DFT results

| formula | space group | case | observed | functional | remark | result |
|---|---|---|---|---|---|---|
| InGaAlP3 | Cm | - | - | PBE0@PBE | - | computed smallest direct gap 3.068 eV |
| AlInCu2O4 | No. 44 | biaxially strained by +1% in the (100) plane | - | DFT (PBE) | - | lattice parameter a 3.076 angstrom; unit-cell parameter b 23.25 angstrom; c-axis lattice parameter 5.538 angstrom; density 5.584 g cm⁻³; average nearest-neighbour interatomic distance 1.926 angstrom; min. Al–1NN distance 1.941 angstrom |
| Y3In2BN6 | P4mm | - | - | DFT (PBE) | - | mean atomic volume 13.5 A^3/atom |
| Ru2NbTa | No. 123 | - | - | DFT (PBE) | - | C33 330.4 GPa; C44 73.64 GPa; Poisson's ratio (Voigt–Reuss–Hill average) 0.343; polycrystalline longitudinal sound velocity 5.299 km/s; shear sound speed (polycrystalline) 2.591 km/s; Debye temperature from elastic constants 343.3 K |
| rutile GeO2 | P42/mnm | +2.25% biaxial strain in the (110) plane | unstrained GeO2 (rutile, P42/mnm): optical gap 5.35 eV (direct-allowed transition) | revPBE | - | computed smallest direct gap 0.738 eV |
| Al2YLaO6 | No. 121 | -4.5% strain along [001], no Poisson relaxation | - | DFT (PBEsol) | - | strain energy 29.35 meV atom⁻¹; uniaxial stress (tension positive) -21.04 GPa |
| Sn2CuAu | No. 12 | -3% [001] uniaxial strain | - | PET-OMAD-S (machine-learned potential) | - | mean atomic volume 20.2 A^3/atom |
| ZnMgO2 | No. 166 | -1% [0001] uniaxial strain | - | DFT (PBEsol) | doubtful | birefringence (n_e − n_o) -0.046 |
| strontium hafnate | No. 160 | - | SrHfO3 (Pnma): band gap 6.1 eV (film, spectroscopic ellipsometry) | GLLB-SC | - | computed smallest direct gap 7.126 eV |
| GaInSb2 | No. 156 | - | - | DFT (PBEsol) | - | compression modulus 46 GPa |
| cesium strontium iodide | No. 221 | - | - | DFT (PBEsol) | - | computed E_gap 3.50 eV |
| Cd3Zn2S3Se2 | Cm | - | - | DFT (PBEsol) | - | lattice parameter a 13.49 angstrom; unit-cell parameter b 4.047 angstrom; c-axis lattice parameter 9.943 angstrom; density 5.069 g cm⁻³; average nearest-neighbour interatomic distance 2.408 angstrom; interaxial angle β in the conventional cell 119.3 ° |
| Al5AsSb4 | R3m | -1% biaxial strain in the (0001) plane | - | DFT (PBEsol) | - | lattice strain perpendicular to the (0001) planes 0.576 % |
| CaMg2AsBi | P3m1 | - | - | hybrid DFT (HSE06) | - | computed smallest direct gap 1.199 eV |
| Li2Hg2Sn2Sb3As | Fmm2 | - | - | DFT (r2SCAN) | - | computed E_gap 0.00 eV |
| TaY3O7 | No. 63 | - | - | HSE06@PBE | - | computed E_gap 5.42 eV |